Relaxed structures from a DFT study of interstitial K in HfZrO4 (Cmmm)

They can include metastable forms and reference structures, such as a clean host or a free molecule. Learned potentials proposed many of the starting structures, and made any amorphous part.

A periodic cell (Hf24KO96Zr24, atomic moments summing to 0.8 μB), relaxed in r2SCAN:
145
Lattice="-13.71 0 0 -6.855 -6.8707 9.7154 -6.855 6.8707 9.7154" pbc="T T T"
Hf -13.65 0.003 0.013
O -2.024 0.052 0.127
Zr -10.343 0.027 1.643
Zr -3.526 -0.011 1.598
O -15.823 -0.021 3.204
Hf -13.751 -0.015 3.228
O -8.949 -0.042 3.225
Hf -6.873 -0.013 3.243
O -11.654 -0.017 3.279
O -4.792 -0.022 3.257
O -13.766 1.314 4.817
O -6.83 1.32 4.84
O -10.224 2.069 4.78
Zr -13.715 -3.382 4.855
Zr -6.866 -3.424 4.852
O -17.127 -2.115 4.874
O -10.271 -2.13 4.878
O -13.721 -1.304 4.878
O -6.867 -1.32 4.873
Zr -10.277 -0.052 4.855
Zr -17.13 -0.011 4.851
O -3.464 2.108 4.854
Zr -13.654 3.426 4.877
O -12.374 3.137 6.448
Hf -10.2 3.209 6.438
O -8.173 3.303 6.401
O -15.109 3.432 6.39
Hf -17.148 -3.458 6.481
O -15.055 -3.459 6.479
O -12.366 -3.456 6.478
Hf -10.29 -3.488 6.469
O -8.204 -3.433 6.47
O -5.514 -3.444 6.486
O -15.79 -0.002 6.469
O -11.628 0.023 6.477
O -8.939 0.024 6.48
Hf -6.846 0.022 6.482
O -4.771 0.01 6.486
Hf -13.704 0.054 6.468
Hf -17.198 3.422 6.47
O -5.537 3.449 6.534
K -11.996 5.151 7.558
O -13.732 -5.492 8.138
O -6.903 -5.55 8.102
O -17.119 -4.765 8.107
O -10.185 -4.732 8.131
Zr -13.718 -3.384 8.105
Zr -6.875 -3.423 8.095
O -17.134 -2.12 8.095
O -10.293 -2.128 8.077
O -13.701 -1.306 8.077
O -6.86 -1.315 8.095
Zr -10.277 -0.051 8.105
Zr -17.118 -0.011 8.095
O -13.809 1.298 8.132
O -6.874 1.331 8.106
O -17.09 2.115 8.102
O -10.262 2.058 8.137
Zr -14.032 3.352 8.125
Zr -6.988 3.456 8.116
O -9.842 4.674 8.134
O -17.086 4.752 8.102
O -14.149 5.633 8.132
O -6.907 5.555 8.102
O -12.385 3.516 9.581
Hf -13.739 -6.853 9.717
O -19.22 -3.442 9.705
Hf -17.144 -3.446 9.717
O -15.059 -3.416 9.726
O -12.365 -3.408 9.717
Hf -10.284 -3.413 9.734
O -8.198 -3.414 9.736
Hf -20.56 0.012 9.717
O -18.483 0.007 9.704
O -15.795 -0.02 9.737
Hf -13.71 -0.022 9.733
O -11.629 -0.027 9.716
O -8.935 -0.017 9.726
O -19.248 3.433 9.672
Hf -17.199 3.433 9.728
Hf -10.254 3.418 9.717
O -15.811 -6.762 9.819
O -8.182 3.324 9.819
O -15.114 3.389 9.844
O -20.507 -5.55 11.348
O -10.321 -4.761 11.328
Zr -20.558 -3.443 11.34
Zr -13.715 -3.438 11.34
O -17.141 -2.102 11.328
O -10.275 -2.111 11.348
O -20.562 -1.332 11.327
O -13.719 -1.323 11.348
Zr -17.146 0.009 11.34
Zr -10.279 0.004 11.341
O -13.672 1.326 11.328
O -17.196 2.115 11.348
Zr -13.609 3.446 11.314
O -10.321 4.75 11.319
O -17.185 4.771 11.323
O -20.52 5.536 11.323
O -13.672 5.558 11.319
O -13.695 -5.538 11.356
O -17.168 -4.73 11.376
O -20.534 1.296 11.376
O -10.301 2.103 11.356
Zr -20.505 3.41 11.359
O -12.347 -3.436 12.931
O -11.647 0.002 12.932
O -21.9 3.477 12.941
Hf -17.096 3.452 12.943
O -15.026 3.456 12.918
O -21.901 -3.428 12.956
O -19.206 -3.392 12.958
Hf -17.127 -3.373 12.958
O -15.047 -3.387 12.975
Hf -10.256 -3.441 12.954
Hf -20.577 -0.06 12.959
O -22.656 -0.047 12.975
O -18.497 -0.044 12.958
O -15.803 -0.007 12.956
Hf -13.738 0.007 12.954
Hf -10.265 3.449 12.958
O -19.195 3.453 12.994
O -12.346 3.458 12.975
O -20.62 1.367 14.495
O -17.084 2.123 14.532
Zr -13.64 -3.435 14.559
O -10.33 -2.114 14.579
O -13.663 -1.321 14.579
Zr -17.196 0.012 14.592
Zr -10.353 0.001 14.56
O -13.677 1.328 14.571
O -10.309 2.117 14.555
O -17.218 -2.145 14.698
O -20.487 -1.289 14.698
O -15.74 0 16.105
O -22.676 0.134 16.117
Hf -13.651 0.014 16.186
O -11.602 -0.011 16.248
Hf -20.647 0.227 16.155
O -18.475 0.299 16.166
Zr -23.861 -0.02 17.832
Zr -16.818 0.085 17.838
O -18.463 -0.079 19.297
O -25.31 0.003 19.387

A periodic cell (Hf12KO48Zr12, charge -2, atomic moments summing to 0.8 μB), relaxed in r2SCAN:
73
Lattice="6.855 -6.8707 0 -6.855 -6.8707 0 0 0 -9.7154" pbc="T T T"
Hf -3.401 -10.259 -9.702
O -2.081 -6.94 -9.676
O 4.789 -6.939 -9.652
O -1.324 -3.363 -9.675
Hf -0.006 -0.051 -9.699
O -1.337 -10.256 -9.648
O 0.061 -12.443 -8.097
Zr 0.061 -10.323 -8.093
O 3.391 -8.974 -8.094
O -3.458 -8.947 -8.1
O 0.062 -8.205 -8.101
Zr 3.39 -6.856 -8.101
Zr -3.458 -6.815 -8.095
O 0.013 -5.567 -8.094
O -3.415 -4.741 -8.094
O 3.391 -4.736 -8.096
Zr 0.055 -3.493 -8.097
O 0.056 -1.361 -8.095
Hf -3.391 -10.256 -6.494
Hf 3.446 -10.251 -6.459
O -1.333 -10.236 -6.534
O -2.079 -6.953 -6.512
O -4.772 -6.903 -6.455
Hf 0.01 -6.932 -6.462
O 4.786 -6.925 -6.542
O -1.32 -3.36 -6.512
O 1.369 -3.403 -6.457
Hf -0.006 -0.052 -6.491
O 1.369 -10.263 -6.445
O 2.091 -6.919 -6.441
O -0.098 -12.436 -4.969
O -0.032 -5.464 -4.992
O -3.37 -4.84 -4.986
O 3.554 -4.742 -4.971
Zr -3.391 -6.956 -4.874
Zr 3.505 -6.845 -4.851
Zr -0.005 -3.35 -4.874
Zr -0.038 -10.336 -4.846
O 3.514 -9.065 -4.784
O -3.428 -9.027 -4.796
O -0.059 -8.103 -4.778
O 0.018 -1.282 -4.796
O 2.112 -6.285 -3.256
Hf 0.061 -13.552 -3.238
O 1.342 -10.898 -3.228
O -1.383 -10.373 -3.249
K 1.725 -8.59 -3.208
O -4.741 -6.841 -3.239
O 4.835 -6.809 -3.241
O -2.1 -6.691 -3.244
Hf -0.039 -6.513 -3.246
Hf -3.364 -3.794 -3.234
O -1.303 -3.618 -3.243
Hf 3.391 -3.625 -3.244
O 1.338 -3.467 -3.233
O 3.538 -9.076 -1.69
O -3.415 -9.027 -1.681
O -0.089 -8.112 -1.684
O 0.02 -1.281 -1.682
Zr -0.067 -10.335 -1.628
Zr -3.386 -6.959 -1.603
Zr 3.508 -6.841 -1.63
Zr -0.022 -3.351 -1.603
O -0.108 -12.438 -1.509
O -0.033 -5.467 -1.494
O -3.369 -4.844 -1.488
O 3.554 -4.742 -1.512
O 1.36 -10.258 -0.041
Hf 3.442 -10.251 -0.015
O -4.768 -6.905 -0.024
Hf 0.008 -6.925 -0.018
O 2.087 -6.916 -0.038
O 1.367 -3.406 -0.025

A periodic cell (Hf24KO96Zr24, atomic moments summing to 0.8 μB), relaxed in r2SCAN:
145
Lattice="-13.71 0 0 -6.855 -6.8707 9.7154 -6.855 6.8707 9.7154" pbc="T T T"
O -4.793 -0.002 0.035
Zr -10.287 0.002 1.62
Zr -3.42 -0.006 1.62
O -15.788 -0.012 3.236
Hf -13.702 0.017 3.245
O -8.938 -0.016 3.226
Hf -6.852 -0.011 3.226
O -4.773 -0.019 3.243
O -11.626 0.007 3.256
O -6.947 1.299 4.841
O -17.119 2.058 4.835
Zr -7.186 3.348 4.846
Zr -13.727 -3.422 4.864
Zr -6.858 -3.386 4.857
O -17.145 -2.128 4.876
O -10.278 -2.122 4.863
O -13.711 -1.313 4.863
O -6.844 -1.307 4.875
Zr -17.131 -0.048 4.857
Zr -10.262 -0.014 4.864
O -13.73 1.334 4.856
O -10.236 2.113 4.859
O -12.394 3.449 6.423
Hf -17.14 -3.472 6.494
Hf -10.29 -3.46 6.476
O -15.054 -3.43 6.493
O -12.365 -3.443 6.472
O -8.198 -3.449 6.482
O -5.507 -3.448 6.484
O -15.791 0.015 6.482
Hf -13.699 0.024 6.477
O -11.624 0.009 6.472
O -8.934 -0.005 6.492
Hf -6.848 0.036 6.493
O -4.772 0.013 6.482
Hf -17.059 3.246 6.517
O -5.515 3.213 6.491
Hf -10.347 3.422 6.49
O -15.025 3.299 6.57
O -8.257 3.427 6.579
O -17.194 4.73 8.002
O -6.792 5.578 8
O -13.662 -5.542 8.106
O -17.102 -4.752 8.131
O -10.312 -4.752 8.122
Zr -13.712 -3.425 8.108
Zr -6.859 -3.39 8.104
O -17.124 -2.127 8.088
O -10.271 -2.115 8.086
O -13.718 -1.32 8.086
O -6.867 -1.308 8.089
Zr -17.13 -0.043 8.104
Zr -10.276 -0.01 8.108
O -13.678 1.317 8.122
O -6.887 1.317 8.13
O -10.324 2.107 8.106
Zr -13.634 3.433 8.118
Zr -6.788 3.433 8.082
O -10.33 4.757 8.096
O -13.66 5.55 8.096
O -6.898 -5.508 8.168
O -17.093 2.073 8.167
Hf -13.738 -6.864 9.72
O -19.192 -3.42 9.679
Hf -17.096 -3.427 9.728
O -15.027 -3.42 9.746
O -12.344 -3.405 9.708
Hf -10.262 -3.416 9.715
O -8.186 -3.395 9.735
O -18.508 -0.013 9.679
O -15.803 -0.039 9.734
Hf -13.728 -0.018 9.715
O -11.645 -0.029 9.705
O -8.962 -0.014 9.748
Hf -6.894 -0.007 9.728
O -12.341 3.437 9.749
Hf -10.25 3.429 9.72
O -8.185 3.441 9.717
O -19.203 3.477 9.721
Hf -17.122 3.485 9.72
O -15.043 3.477 9.702
O -18.496 6.83 9.72
O -8.946 6.828 9.701
Hf -6.866 6.821 9.721
O -15.803 6.866 9.718
O -20.53 -5.57 11.303
O -13.679 -5.544 11.343
O -17.197 -4.758 11.328
O -10.288 -4.773 11.313
Zr -20.494 -3.454 11.315
O -17.183 -2.104 11.35
O -20.513 -1.331 11.349
Zr -17.207 0.019 11.315
O -20.503 1.323 11.329
O -13.699 1.339 11.311
O -17.171 2.134 11.303
O -10.311 2.109 11.343
Zr -20.557 3.432 11.335
Zr -13.713 3.443 11.335
O -17.136 4.765 11.349
O -10.271 4.756 11.331
O -20.563 5.542 11.349
O -13.718 5.551 11.332
Zr -13.616 -3.422 11.363
O -10.313 -2.126 11.366
O -13.678 -1.308 11.366
Zr -10.376 -0.011 11.362
O -21.887 -3.557 12.849
O -15.117 -3.482 12.835
O -22.583 0.041 12.835
O -15.813 0.127 12.847
Hf -10.237 -3.484 12.947
Hf -17.203 -3.443 12.947
Hf -20.496 0.006 12.948
Hf -13.753 0.051 12.947
Hf -10.282 3.448 12.942
O -21.906 3.451 12.941
O -19.251 -3.431 13.009
O -18.448 -0.005 13.01
O -19.217 3.429 12.971
Hf -17.142 3.417 12.96
O -15.055 3.446 12.951
O -12.361 3.456 12.959
O -12.382 -3.393 13.064
O -11.609 -0.042 13.064
O -14.189 -1.22 14.55
Zr -20.712 -3.408 14.564
O -23.519 -2.212 14.552
O -17.082 -2.123 14.574
O -20.617 -1.313 14.575
Zr -16.982 -0.029 14.564
Zr -23.661 0.087 14.559
O -20.607 1.323 14.574
O -13.724 1.378 14.552
O -23.898 2.136 14.555
O -17.113 2.101 14.572
K -11.999 -1.716 14.926
O -18.449 -0.015 16.137
Hf -20.496 0.014 16.205
Hf -13.786 0.192 16.235
O -11.618 0.221 16.207
O -22.586 0.015 16.293
O -15.819 0.138 16.288
Zr -24.052 0.002 17.797
Zr -17.212 0.003 17.834

A periodic cell (Hf12KO48Zr12, atomic moments summing to 0.8 μB), relaxed in r2SCAN with forces of up to 0.13 eV/Å left:
73
Lattice="6.855 -6.8707 0 -6.855 -6.8707 0 0 0 -9.7154" pbc="T T T"
Hf 0.046 -13.632 -9.706
O 1.291 -10.838 -9.693
O -1.402 -10.347 -9.694
O 4.81 -6.863 -9.702
O -2.125 -6.706 -9.699
O 2.125 -6.359 -9.71
Hf -3.361 -3.79 -9.695
O -1.322 -3.628 -9.706
Hf 3.361 -3.575 -9.71
O 3.459 -9.058 -8.187
O -0.041 -8.165 -8.182
Zr -0.099 -10.379 -8.072
O -3.444 -9.028 -8.14
Zr -3.443 -6.959 -8.07
Zr 3.498 -6.828 -8.095
Zr -0.018 -3.381 -8.073
O 0.001 -1.308 -8.14
O -0.128 -12.455 -8.003
O -0.057 -5.502 -7.982
O -3.394 -4.84 -7.972
O 3.545 -4.748 -8.004
O 1.336 -10.282 -6.531
Hf 3.426 -10.248 -6.494
O -2.099 -6.956 -6.459
Hf -0.017 -6.951 -6.496
O -4.798 -6.912 -6.49
O 2.071 -6.92 -6.538
O -1.347 -3.376 -6.451
O 1.349 -3.425 -6.493
Hf -3.427 -10.272 -6.45
O -1.344 -10.284 -6.412
O 4.75 -6.923 -6.41
Hf -0.032 -0.066 -6.446
O 0.055 -12.45 -4.855
O -3.46 -8.96 -4.857
O 0.06 -8.226 -4.856
Zr 3.329 -6.866 -4.863
Zr -3.458 -6.813 -4.864
O 0.016 -5.594 -4.867
O 3.353 -4.753 -4.854
O -3.456 -4.739 -4.864
Zr 0.017 -3.516 -4.858
O 0.016 -1.372 -4.85
Zr 0.08 -10.337 -4.847
O 3.349 -8.976 -4.85
Hf -3.433 -10.262 -3.265
O -1.36 -10.293 -3.318
O -2.097 -6.926 -3.28
O 4.77 -6.904 -3.318
O -1.346 -3.41 -3.273
Hf 0.004 -0.062 -3.26
Hf 3.425 -10.263 -3.218
O -4.781 -6.91 -3.216
Hf -0.012 -6.944 -3.221
O 1.341 -3.421 -3.217
O 1.329 -10.276 -3.148
O 2.087 -6.932 -3.148
O -0.149 -12.464 -1.697
Zr 3.579 -6.813 -1.65
O -0.044 -5.493 -1.73
O -3.395 -4.836 -1.722
O 3.557 -4.749 -1.703
Zr -0.152 -10.387 -1.627
O -3.435 -9.028 -1.57
O 3.56 -9.045 -1.571
O -0.156 -8.141 -1.562
Zr -3.401 -6.955 -1.641
Zr -0.034 -3.373 -1.641
O -0.014 -1.306 -1.572
K 1.709 -8.603 -0.142
O -4.765 -6.858 -0.009
Hf -0.093 -6.546 -0.005
O 1.319 -3.476 -0.002

A periodic cell (Hf12KO48Zr12, charge -1, atomic moments summing to 1.6 μB), relaxed in r2SCAN:
73
Lattice="6.855 -6.8707 0 -6.855 -6.8707 0 0 0 -9.7154" pbc="T T T"
Hf -3.427 -10.257 -9.693
O 1.348 -10.251 -9.681
O -4.748 -6.926 -9.683
Hf 0.024 -6.917 -9.694
O 2.093 -6.905 -9.638
O 1.356 -3.392 -9.643
O 0.008 -12.443 -8.094
Zr -0.019 -10.366 -8.097
O 3.501 -8.969 -8.097
O -3.384 -8.943 -8.096
O -0.018 -8.232 -8.099
Zr 3.509 -6.854 -8.098
Zr -3.384 -6.809 -8.093
O -0.039 -5.571 -8.094
O -3.41 -4.732 -8.094
O 3.491 -4.734 -8.098
Zr -0.057 -3.451 -8.098
O -0.048 -1.336 -8.097
Hf -3.432 -10.257 -6.499
O -1.346 -10.284 -6.461
O 1.347 -10.241 -6.505
Hf 3.435 -10.246 -6.461
O -4.75 -6.932 -6.506
O -2.056 -6.892 -6.46
Hf 0.031 -6.919 -6.5
O 2.101 -6.915 -6.543
O 1.355 -3.397 -6.55
Hf 0.019 -0.06 -6.46
O 4.793 -6.891 -6.435
O -1.336 -3.406 -6.43
O 0.055 -12.35 -4.973
O 0.14 -5.579 -4.95
O -3.463 -4.829 -4.974
Zr 0.019 -10.233 -4.88
Zr -3.423 -6.944 -4.881
Zr 3.365 -6.819 -4.865
O 3.32 -4.728 -4.948
Zr 0.096 -3.485 -4.867
O 3.367 -9.052 -4.785
O -3.408 -9.011 -4.811
O 0.003 -8.166 -4.809
O 0.089 -1.258 -4.787
O -1.286 -3.984 -3.255
Hf 0.084 -13.405 -3.238
O 1.323 -10.474 -3.245
O -1.32 -10.335 -3.236
O 2.058 -6.854 -3.246
O -2.083 -6.84 -3.237
O -4.726 -6.702 -3.241
Hf -0.03 -6.734 -3.243
O 4.739 -6.32 -3.228
Hf -3.487 -3.769 -3.243
Hf 3.482 -3.57 -3.238
O 1.394 -3.451 -3.245
K -1.701 -1.717 -3.203
O -3.411 -9.009 -1.668
O 3.334 -9.049 -1.681
O 0.01 -8.163 -1.667
O 0.115 -1.25 -1.683
Zr 0.032 -10.231 -1.597
Zr -3.432 -6.942 -1.598
Zr 3.337 -6.816 -1.61
Zr 0.107 -3.487 -1.611
O 0.061 -12.345 -1.506
O 0.139 -5.577 -1.532
O -3.458 -4.826 -1.508
O 3.306 -4.723 -1.53
O 4.787 -6.899 -0.055
O -1.337 -3.411 -0.05
O -1.342 -10.283 -0.021
Hf 3.435 -10.248 -0.018
O -2.06 -6.889 -0.019
Hf 0.017 -0.055 -0.016

A periodic cell (Hf12KO48Zr12, charge +1), relaxed in HSE06 with forces of up to 0.16 eV/Å left:
73
Lattice="6.855 -6.8707 0 -6.855 -6.8707 0 0 0 -9.7154" pbc="T T T"
Hf -3.471 -10.245 -9.693
Hf -6.79 -6.934 -9.692
O -1.305 -3.504 -9.65
O -1.358 -10.327 -9.619
O 4.811 -6.851 -9.623
O -2.1 -6.804 -9.649
O 0.086 -12.421 -8.119
Zr 0.11 -10.312 -8.108
O 3.389 -8.962 -8.135
O -3.438 -8.949 -8.11
O 0.064 -8.215 -8.134
Zr 3.346 -6.864 -8.113
Zr -3.45 -6.815 -8.083
O 0.06 -5.58 -8.065
O 3.369 -4.757 -8.118
O -3.467 -4.728 -8.067
Zr 0.048 -3.493 -8.086
O 0.034 -1.361 -8.11
Hf -3.346 -10.294 -6.511
O -1.275 -10.272 -6.525
O 1.371 -10.251 -6.467
Hf 3.467 -10.225 -6.49
Hf -0.013 -6.953 -6.486
O -4.79 -6.884 -6.482
O -2.097 -6.947 -6.484
O 2.086 -6.925 -6.469
O 4.727 -6.91 -6.524
Hf 6.799 -6.885 -6.511
O -1.303 -3.362 -6.484
O 1.387 -3.424 -6.484
O -0.009 -5.507 -4.976
O -3.388 -4.802 -4.98
O -0.035 -12.428 -4.926
Zr 0.048 -10.326 -4.851
Zr -3.484 -6.919 -4.902
Zr 3.404 -6.851 -4.851
O 3.484 -4.751 -4.924
Zr 0.084 -3.391 -4.9
O -3.43 -8.99 -4.848
O 0.03 -1.319 -4.848
O 3.366 -9.013 -4.718
O 0.089 -8.166 -4.717
O 1.302 -10.656 -3.26
O -1.362 -10.318 -3.307
O 4.816 -6.859 -3.305
Hf -6.79 -6.825 -3.28
O -2.126 -6.689 -3.309
Hf -0.107 -6.603 -3.294
Hf -3.299 -3.708 -3.299
O -1.277 -3.618 -3.309
Hf 3.387 -3.482 -3.28
O -4.736 -6.854 -3.22
O 2.157 -6.529 -3.248
O 1.333 -3.454 -3.217
K 1.724 -8.595 -2.374
O -3.39 -8.987 -1.655
O -0.011 -1.321 -1.656
O -0.169 -12.458 -1.587
Zr -0.284 -10.444 -1.586
O 3.825 -9.052 -1.627
O -0.373 -8.124 -1.625
Zr -3.333 -6.922 -1.606
Zr 3.727 -6.733 -1.589
O -0.008 -5.494 -1.578
O -3.397 -4.815 -1.578
O 3.632 -4.718 -1.588
Zr -0.073 -3.387 -1.605
O 1.311 -10.235 -0.168
O 2.138 -6.942 -0.166
O -4.732 -6.892 -0.044
Hf -0.017 -6.879 -0.028
Hf -3.387 -3.425 -0.031
O 1.33 -3.419 -0.045

A periodic cell (Hf12KO48Zr12, net moment 1 μB), relaxed in HSE06:
73
Lattice="6.855 -6.8707 0 -6.855 -6.8707 0 0 0 -9.7154" pbc="T T T"
Hf -6.786 -6.894 -9.705
Hf 3.381 -3.415 -9.706
O -1.371 -10.329 -9.592
O -2.099 -6.788 -9.635
O 4.827 -6.846 -9.589
O -1.304 -3.522 -9.633
O 0.103 -12.413 -8.108
Zr 0.109 -10.303 -8.127
O -3.448 -8.962 -8.118
O 3.4 -8.977 -8.139
O 0.051 -8.203 -8.139
Zr 3.347 -6.876 -8.13
Zr -3.467 -6.84 -8.087
O 0.056 -5.56 -8.057
O 3.349 -4.765 -8.108
O -3.461 -4.748 -8.057
Zr 0.064 -3.468 -8.087
O 0.044 -1.346 -8.117
Hf -3.345 -10.294 -6.508
O -1.279 -10.275 -6.522
O 1.375 -10.24 -6.478
Hf 3.467 -10.231 -6.49
O -2.099 -6.957 -6.49
O -4.788 -6.894 -6.477
Hf -0.013 -6.947 -6.489
O 2.078 -6.94 -6.479
O 4.732 -6.904 -6.521
Hf 6.798 -6.884 -6.507
O -1.303 -3.352 -6.489
O 1.386 -3.414 -6.478
O -0.015 -5.499 -4.981
O -3.386 -4.81 -4.981
O -0.01 -12.414 -4.927
Zr 0.066 -10.306 -4.858
Zr -3.475 -6.929 -4.896
Zr 3.384 -6.872 -4.859
O 3.461 -4.763 -4.928
Zr 0.073 -3.379 -4.898
O -3.439 -8.998 -4.848
O 0.038 -1.31 -4.848
O 3.374 -9.02 -4.736
O 0.076 -8.16 -4.736
O 4.824 -6.865 -3.351
O 1.339 -10.605 -3.284
O -1.369 -10.316 -3.345
Hf -6.783 -6.798 -3.274
O -2.116 -6.704 -3.32
Hf -0.069 -6.607 -3.297
O 2.112 -6.57 -3.284
Hf -3.332 -3.701 -3.298
O -1.286 -3.605 -3.32
Hf 3.378 -3.511 -3.273
O -4.726 -6.864 -3.216
O 1.322 -3.443 -3.215
K 1.728 -8.59 -2.183
O -3.376 -8.999 -1.655
O -0.026 -1.308 -1.654
O -0.143 -12.444 -1.599
Zr -0.315 -10.381 -1.606
O 3.881 -9.08 -1.61
O -0.426 -8.103 -1.609
Zr -3.292 -6.939 -1.609
Zr 3.768 -6.801 -1.612
O -0.014 -5.477 -1.585
O -3.39 -4.831 -1.586
O 3.599 -4.729 -1.599
Zr -0.114 -3.369 -1.609
O 1.318 -10.239 -0.146
O -4.723 -6.898 -0.056
O 2.132 -6.941 -0.145
O 1.32 -3.409 -0.056
Hf -0.009 -6.85 -0.02
Hf -3.393 -3.459 -0.021

A periodic cell (Hf12KO48Zr12, charge -1, net moment 2 μB), relaxed in HSE06 with forces of up to 0.17 eV/Å left:
73
Lattice="6.855 -6.8707 0 -6.855 -6.8707 0 0 0 -9.7154" pbc="T T T"
Hf -3.402 -10.261 -9.696
O -2.092 -6.925 -9.684
O -1.309 -3.381 -9.685
Hf -0.003 -0.048 -9.695
O -1.323 -10.273 -9.641
O 4.772 -6.913 -9.645
O 0.064 -12.436 -8.098
Zr 0.075 -10.321 -8.099
O 3.381 -8.965 -8.097
O -3.445 -8.94 -8.098
O 0.071 -8.214 -8.097
Zr 3.378 -6.858 -8.097
Zr -3.442 -6.813 -8.097
O 0.016 -5.565 -8.094
O -3.418 -4.743 -8.094
O 3.389 -4.743 -8.094
Zr 0.039 -3.495 -8.093
O 0.043 -1.369 -8.096
Hf -3.394 -10.26 -6.498
O -1.314 -10.264 -6.54
Hf 3.443 -10.246 -6.457
O -4.761 -6.895 -6.463
O -2.093 -6.935 -6.503
Hf 0.009 -6.931 -6.459
O 4.77 -6.908 -6.545
O -1.311 -3.375 -6.503
O 1.36 -3.412 -6.463
Hf -0.006 -0.048 -6.498
O 1.35 -10.289 -6.441
O 2.104 -6.896 -6.437
O -0.035 -5.467 -4.975
O -3.373 -4.837 -4.973
O -0.108 -12.442 -4.948
Zr -0.057 -10.356 -4.861
Zr -3.409 -6.943 -4.88
Zr 3.515 -6.824 -4.863
O 3.567 -4.735 -4.95
Zr 0.006 -3.364 -4.881
O -3.425 -9.003 -4.81
O 3.519 -9.042 -4.789
O -0.063 -8.132 -4.787
O 0.021 -1.303 -4.811
O 2.153 -6.328 -3.255
Hf 0.054 -13.604 -3.237
O 1.3 -10.852 -3.231
O -1.357 -10.321 -3.246
K 1.726 -8.59 -3.204
O 4.81 -6.858 -3.246
O -4.735 -6.846 -3.236
O -2.118 -6.711 -3.244
Hf -0.057 -6.537 -3.242
Hf -3.345 -3.771 -3.238
O -1.285 -3.596 -3.243
Hf 3.399 -3.575 -3.243
O 1.333 -3.463 -3.238
O 3.544 -9.05 -1.683
O -3.418 -9.005 -1.667
O -0.097 -8.133 -1.681
O 0.017 -1.306 -1.667
Zr -0.082 -10.357 -1.614
Zr -3.399 -6.945 -1.597
Zr 3.529 -6.82 -1.615
Zr -0.003 -3.365 -1.599
O -0.121 -12.447 -1.53
O -0.03 -5.47 -1.507
O -3.368 -4.842 -1.505
O 3.567 -4.735 -1.532
O 1.346 -10.282 -0.046
Hf 3.441 -10.25 -0.019
O -4.758 -6.897 -0.017
Hf 0.011 -6.931 -0.021
O 2.105 -6.89 -0.043
O 1.355 -3.414 -0.016

A periodic cell (Hf12KO48Zr12, charge -2, net moment 1 μB), relaxed in HSE06 with forces of up to 0.19 eV/Å left:
73
Lattice="6.855 -6.8707 0 -6.855 -6.8707 0 0 0 -9.7154" pbc="T T T"
Hf 3.368 -10.195 -9.69
Hf -0.093 -6.878 -9.709
O -4.782 -6.799 -9.682
O 1.275 -10.4 -9.624
O 2.023 -6.676 -9.562
O 1.366 -3.433 -9.576
Zr -0.125 -3.435 -8.163
O -0.09 -12.429 -8.053
Zr -0.1 -10.347 -8.089
O -3.401 -8.906 -8.099
O 3.452 -8.854 -8.12
O -0.033 -8.223 -8.136
Zr -3.435 -6.75 -8.094
Zr 3.498 -6.752 -8.091
O -0.107 -5.536 -8.099
O -3.43 -4.68 -8.074
O 3.525 -4.688 -8.096
O -0.081 -1.326 -8.133
Hf -3.501 -10.227 -6.48
O 1.282 -10.204 -6.519
Hf 3.376 -10.101 -6.489
O -4.798 -6.945 -6.512
O -2.07 -6.875 -6.49
Hf -0.004 -6.908 -6.514
O 2.112 -6.86 -6.51
O 4.762 -6.855 -6.452
O -1.379 -3.375 -6.5
O 1.282 -3.408 -6.535
Hf 0.018 -0.079 -6.478
O -1.377 -10.287 -6.446
O -3.562 -4.814 -5.238
O 0.047 -12.395 -4.935
Zr -0.03 -10.283 -4.882
O -3.412 -8.969 -4.872
O 0.054 -8.218 -4.871
O 0.035 -5.587 -4.928
O 3.385 -4.731 -4.897
Zr -0.044 -3.478 -4.904
O 3.481 -9 -4.768
Zr -3.405 -6.791 -4.792
Zr 3.44 -6.845 -4.84
O -0.183 -1.337 -4.779
Hf -3.474 -4.018 -3.388
O -1.369 -3.907 -3.381
O 1.356 -3.391 -3.378
Hf 0.03 -13.581 -3.264
O 1.34 -10.461 -3.292
Hf -3.391 -10.247 -3.271
O -4.873 -7.077 -3.316
Hf -0.029 -6.862 -3.269
O 2.067 -6.852 -3.288
O -1.309 -10.301 -3.221
O -2.005 -7.163 -3.223
O 4.715 -6.592 -3.236
K 4.947 -8.749 -2.425
Zr -3.472 -6.759 -1.755
O 0.043 -12.36 -1.606
Zr 0.114 -10.256 -1.611
O -3.498 -8.946 -1.639
O 0.068 -8.204 -1.612
O 0.12 -5.614 -1.618
O 3.291 -4.669 -1.603
Zr 0.269 -3.506 -1.636
O 0.17 -1.254 -1.614
Zr 3.12 -6.711 -1.534
O -3.486 -4.725 -1.48
O 2.936 -8.812 -1.348
O -1.338 -10.27 -0.065
O 4.708 -6.842 -0.12
O -1.363 -3.36 -0.132
Hf -3.418 -10.174 -0.002
Hf -6.835 -6.86 -0.028
O -2.123 -6.838 -0.043
